Crystal	Space group	Case	Functional	Remark	Result	measured
GaIn₂P₂As	I4̄m2	+1.5% biaxial strain in the (001) plane	DFT (r2SCAN)	-	theoretical band gap 0.80 eV	-
KCs₂OI	P4/mmm	-	TM	-	mh* (harmonic average over directions) 0.863 m_e	-
HgAu₂GeS₂Te₂	C2	-	DFT (r2SCAN)	-	E_form -0.15 eV per atom	-
MgNaPO₄	I4̄	at 20 GPa	hybrid DFT (HSE06)	-	min. optical phonon freq. at Γ (imag. as negative) 139.2 cm^-1	-
PdSbAs	Pmn2₁	-	DFT (r2SCAN)	-	min. optical phonon freq. at Γ (imag. as negative) 84.35 cm^-1	-
Pd₂CuV	P4/mmm	-	LDA (VWN)	doubtful: it includes the strain energy of another functional's geometry	formation energy referenced to the P4/mmm phases of VCu₃ and VPd₃ -76.35 meV/atom	-
Zn6SeSTe4	I222	-1.6% biaxial strain in the (010) plane	r2SCAN+rVV10	-	average volume per atom 22.8 Å³/atom	-
PtSSe	C2/m	-	r2SCAN+rVV10	-	E_form -0.47 eV per atom	-
wurtzite BeO	-	-1% biaxial strain in the (10-10) plane	r2SCAN+D3(BJ)	-	average volume per atom 6.7 Å³/atom	unstrained BeO (P63mc): volume = 6.90 Å³/atom (diffraction)
wurtzite BeSe	P6₃mc	-	DFT (PBEsol)	without LO-TO splitting	ω_max(Γ) 564 cm^-1	BeSe (F-43m): highest zone-centre phonon = 501 cm⁻¹ (film, Raman scattering)
PtTiSi	F4̄3m	-0.5% biaxial strain in the (001) plane	hybrid DFT (HSE06)	-	theoretical direct band gap 2.636 eV	-
AlGaPSb	P222₁	-	DFT (PBEsol)	-	bulk elastic modulus 66 GPa	-
Zn₂PdBaSi	I4mm	-	rVV10	-	average volume per atom 21.5 Å³/atom	-
Sn₂S₂SeTe	P3m1	-	rVV10	-	E_form -0.29 eV per atom	-
InGa5As6	P3m1	-	TASK	-	mh* (harmonic average over directions) 0.192 m_e	-
AlScYIn	F4̄3m	-	DFT (r2SCAN)	-	mass density 4.994 g/cm3; mean nearest-neighbour distance 3.099 Å; lattice parameter a 7.157 Å; average nearest-neighbor distance at the 8-coordinate In site 3.099 Å	-
Mo₂Ti	Cmmm	-	mBEEF	-	electronic density of states near the Fermi level (within about 0.2 eV) 1.084 states/eV per atom	-
TaGaSe₄	P2/c	on the lattice of InTaSe4	DFT (r2SCAN)	-	theoretical band gap 0.48 eV	-
InLi₂Ca	Fm3̄m	-	optB88-vdW	-	electronic density of states near the Fermi level (within about 0.2 eV) 0.676 states/eV per atom; avg. Fermi velocity vF 3.974 10⁵ m/s	-
TiCu3	Pm-3m	-	SevenNet-0 (machine-learned potential)	-	shear modulus (VRH average) 20.24 GPa; E_VRH 56.27 GPa; elastic tensor component C11 113.1 GPa; elastic tensor component C12 71.97 GPa; elastic tensor component C44 20.03 GPa; polycrystalline Poisson's ratio ν (Hill average) 0.391	-
Ba4SnSiS8	Pm	-	DFT (r2SCAN)	-	average distance from Si to its 4 nearest neighbors 2.134 Å; average distance from Sn to its 4 nearest neighbors 2.374 Å	-
CuPt-ordered Ga₂AsSb	-	+3% biaxial strain in the (0001) plane, other dimensions held	DFT (PBEsol)	-	electronic density of states near the Fermi level (within about 0.2 eV) 0.049 states/eV per atom; ΔE vs. the undeformed cell 19.13 meV/atom; half-trace of the in-plane stress tensor (compression negative) 3.703 GPa	-
Sn₄Au₂Pd	R3̄m	+3% uniaxial strain along [0001]	MVS	-	electronic density of states near the Fermi level (within about 0.2 eV) 0.380 states/eV per atom	-
AlGaMgO₄	R3m	-	r2SCAN+rVV10	-	average volume per atom 10.0 Å³/atom	-
Bi₂Si₂O₇	C2/m	-	r2SCAN+D3(BJ)-ATM	-	E_form -2.27 eV per atom	-
MnAl	P4/mmm	at 15 GPa	BEEF-vdW	-	total magnetic moment per atom 0.91 μB/atom	-
Ga₂Cr₂YC	P4/mmm	-	rMS-RPBEl	-	E_form -0.36 eV per atom	-
PbSnSi₂O₈	Cmmm	-	DFT (r2SCAN)	-	mh* (harmonic average over directions) 1.469 m_e	-
ScAl2N3	Imm2	-	DFT (r2SCAN)	-	electron effective mass 0.53 m_e	-
LaY₂Si₆	P6/mmm	-	DFT (r2SCAN)	-	average volume per atom 19.9 Å³/atom	-
Ti6HfAl	P-6m2	+0.5% biaxial strain in the (0001) plane	PET-OMat-S (machine-learned potential)	-	average volume per atom 17.9 Å³/atom	-
In₂NiSc₃	P4/mmm	-	hybrid DFT (HSE06)	-	theoretical band gap 0.00 eV	-